Computed values

Formula  Symmetry  System  Functional  Remark  Result  experimental value
Ta  No. 229  (001)-plane biaxial strain: +0.5%  PBE  -  electronic density of states near the Fermi level (within about 0.2 eV) 1.309 states/eV per atom; mean Fermi speed 6.103 10⁵ m/s; direction-averaged Drude plasma frequency 9.032 eV; in-plane Drude plasma frequency 8.992 eV; unscreened plasma frequency along c 9.111 eV; (ρλ)_avg over directions 4.164 10⁻¹⁶ Ω m²  unstrained Ta (Im-3m): plasma energy 6.2 eV
L10 NiCu  No. 123  -  PBE  -  ρλ along the c-axis 9.319 10⁻¹⁶ Ω m²  -
anatase (TiO2)  -  -  MACE-MPA-0+D3(BJ) (machine-learned potential)  -  cell volume per atom 11.6 A^3/atom  volume 12.01 Å³/atom (diffraction)
Sc2AlC2  No. 139  -  r²SCAN+rVV10  -  electronic density of states near the Fermi level (within about 0.2 eV) 0.505 states/eV per atom  -
Pt  Fm-3m  at 5 GPa  PBEsol  -  e-ph coupling constant 0.516; electron mean free path at 300 K 6.287 nm  Pt (Fm-3m) at ambient pressure: electron–phonon coupling constant 0.6 (empirical, from tunnelling, Tc and specific heat)
PtS  P42/mmc  -  r2SCAN  -  calculated E_gap 0.69 eV  band gap 1.4 eV (powder, diffuse reflectance)
ZrS  P4/nmm  -  r2SCAN  doubtful  mean Fermi speed 4.766 10⁵ m/s  -
NaHgF2  R-3m  -  r²SCAN+D3(BJ)  -  electronic density of states near the Fermi level (within about 0.2 eV) 0.204 states/eV per atom; mean Fermi speed 4.493 10⁵ m/s  -